compound  symmetry  case  theory  remark  result  measured
w-aluminum nitride  -  -1.5% biaxial strain in the (0001) plane, other dimensions held  PBE  -  calculated smallest valence-to-conduction band gap at the same k-point 4.395 eV  unstrained AlN (wurtzite, P63mc): band gap = 6.02 eV (298 K)
ordered W0.5Mo0.5O3  No. 38  -  HSE06@PBE  -  calculated smallest valence-to-conduction band gap at the same k-point 2.922 eV  -
rock-salt lithium bromide  No. 225  at 3 GPa  HSE06@PBE  -  calculated smallest valence-to-conduction band gap at the same k-point 6.615 eV  LiBr (NaCl structure, Fm-3m) at ambient pressure: band gap = 7.95 eV
rock-salt cesium hydride  No. 225  -  HSE06@PBE  -  calculated smallest valence-to-conduction band gap at the same k-point 3.238 eV  band gap = 4.4 eV (at zero pressure)
CdZn2O3  No. 119  -0.75% biaxial strain in the (001) plane  PBEsol  doubtful: the gap is so narrow that the bands may be crossed or inverted  calculated smallest valence-to-conduction band gap at the same k-point 0.053 eV  -
rutile nickel(II) fluoride  -  -  HSE06  -  calculated smallest valence-to-conduction band gap at the same k-point 5.949 eV; maximum local spin moment 1.792 μ_B  band gap = 9.0 eV, ordered moment = 2 μB (rutile, for Ni)
GeSi2N4  No. 160  -1.5% uniaxial strain along [0001]  GFN1-xTB (tight binding)  -  calculated smallest valence-to-conduction band gap at the same k-point 2.883 eV  -
ScGaP2O8  No. 81  +1% biaxial strain in the (001) plane  HSEsol  -  calculated smallest valence-to-conduction band gap at the same k-point 6.803 eV  -
Ga2Sb2S3Te3  -  ultrathin sheet, on the lattice of Sc2Sb2S3Te3  PBE  -  calculated smallest valence-to-conduction band gap at the same k-point 0.241 eV  -
Na2PdC2  P-3m1  at 10 GPa  rSCAN  -  calculated smallest valence-to-conduction band gap at the same k-point 1.073 eV  Na2PdC2 (P-3m1) at ambient pressure: smallest direct gap = 2.09 eV (powder, diffuse reflectance)
ordered In0.5Al0.5N  No. 156  at 20 GPa  GW (G0W0@PBE)  -  calculated smallest valence-to-conduction band gap at the same k-point 2.309 eV  In0.5Al0.5N (alloy, wurtzite, P63mc): optical gap = 2.56 eV (film, sputtered on sapphire, degenerate n-type 10^20-10^21 cm-3, Burstein-Moss shifted)
AlGaPAs  No. 26  +2.4% shear strain between [001] and [010]  PBE+D3(BJ)  -  calculated smallest valence-to-conduction band gap at the same k-point 1.299 eV  -
ordered Sn0.5Si0.5O2  No. 113  +1.5% biaxial strain in the (001) plane  HSE06@PBE  -  calculated smallest valence-to-conduction band gap at the same k-point 3.480 eV  -
PbBi2TiO6  No. 155  at 6 GPa  GW (G0W0@PBE)  -  calculated smallest valence-to-conduction band gap at the same k-point 1.711 eV  -
WTeSe  -  sheet  PBEsol  doubtful: the gap is so narrow that the bands may be crossed or inverted  calculated smallest valence-to-conduction band gap at the same k-point 0.275 eV  -
TiN2S6  Fdd2  -  r²SCAN  doubtful: the gap is so narrow that the bands may be crossed or inverted  calculated smallest valence-to-conduction band gap at the same k-point 0.149 eV  -
14H-silicon carbide  No. 156  -  PBE0@PBE  -  calculated smallest valence-to-conduction band gap at the same k-point 4.595 eV  SiC (3C, F-43m): smallest direct gap = 6.0 eV (298 K)
InCu7O4  C2/m  +2.25% biaxial strain in the (001) plane  r²SCAN  -  calculated smallest valence-to-conduction band gap at the same k-point 0.738 eV  -
TlScS2  No. 194  +2% biaxial strain in the (0001) plane  HSE06  -  calculated smallest valence-to-conduction band gap at the same k-point 2.405 eV  -
CdZn3S2Se2  No. 156  at 8 GPa  LDA+U  -  calculated smallest valence-to-conduction band gap at the same k-point 0.713 eV  -
PbCdPF  P4/nmm  on the lattice of CaCdPF  LDA  -  calculated smallest valence-to-conduction band gap at the same k-point 1.421 eV  -
Sc2InN3  No. 139  -1.5% uniaxial strain along [001]  GW (G0W0@PBE)  -  calculated smallest valence-to-conduction band gap at the same k-point 1.486 eV  -
ZrTi3O8  P2  -0.8% uniaxial strain along [001]  PBEsol  -  calculated smallest valence-to-conduction band gap at the same k-point 2.832 eV  -
HfSnO4  No. 164  -1% biaxial strain in the (0001) plane  GW (G0W0@PBE)  -  calculated smallest valence-to-conduction band gap at the same k-point 4.110 eV  -